Calculated properties

In experiments on Sr2MnWO6 (P21/c), the volume is 12.92 Å³/atom (diffraction). Calculations on Sr2MnWO6 [P21/c] with HSE06 (remark: not the ground state) yield a mean atomic volume of 12.9 Å³/atom.